Calculated properties

Compound	Symmetry	System	observed	Theory	Remark	Result
ZrS$_3$	P2$_1$/m, no. 11	(001) biaxial strain, ε = +1%	-	r²SCAN+D3(BJ)	-	V/N 21.1 Å3/atom
Zr2VTiSe8	-	sheet	-	PBEsol	-	average distance from each atom to its closest neighbor 2.552 Å; thickness t measured between outermost atomic centres 3.234 Å; a 7.126 Å; unit cell dimension b 12.35 Å; V-site bond length averaged over the 6 nearest neighbours 2.524 Å
EuZn$_2$Sn$_2$	P4/nmm, no. 129	-	-	PBE+U	-	ΔE$_f$ -0.35 eV atom⁻¹
CuRuPCl	Pmm2	-	-	PBE+D3(BJ)	-	volumetric mass density 5.393 g cm⁻³; average distance from each atom to its closest neighbor 2.320 Å; a 3.478 Å; unit cell dimension b 3.916 Å; cell length c 5.224 Å; Ru-site bond length averaged over the 8 nearest neighbours 2.511 Å
TiNbB$_2$	P4/mmm, no. 123	-	-	LDA	-	density of states within about 0.2 eV of the Fermi energy 0.343 states/eV per atom; average Fermi velocity 6.827 10⁵ m/s
YHf$_2$Ta	Pmm2, no. 25	(001) biaxial strain, ε = -0.8%	-	LDA	-	computed band gap E$_g$ 0.00 eV
zinc-blende GaAs	F-43m	-1.5% uniaxial strain along [111]	unstrained GaAs (F-43m): volume 22.59 Å³/atom (diffraction)	PBE+D3(BJ)	-	V/N 23.2 Å3/atom
LaMnSi$_2$	Cmcm, no. 63	-	volume 18.86 Å³/atom (293 K, diffraction)	PBE	-	V/N 18.6 Å3/atom
GaAl3N4	Pmm2	-	-	PBE	-	a 3.139 Å; unit cell dimension b 6.278 Å; cell length c 4.434 Å; volumetric mass density 3.928 g cm⁻³; average distance from each atom to its closest neighbor 1.910 Å
Sr2CaZr3O9	P4/mmm	at 4.5 GPa	-	r2SCAN	-	V/N 13.8 Å3/atom
Co$_4$FePt$_3$	I4/mmm, no. 139	(001) biaxial strain, ε = +3%	-	AM05	doubtful: it includes the strain energy of another functional's geometry	strain energy E$_s$ 21.44 meV per atom
AuO$_2$F$_6$	P$\bar{1}$, no. 2	-2% uniaxial strain parallel to [100]	-	r²SCAN+D3(BJ)	doubtful: the average over energy may be far from the value at the Fermi level itself, and can even change the other way	density of states within about 0.2 eV of the Fermi energy 0.680 states/eV per atom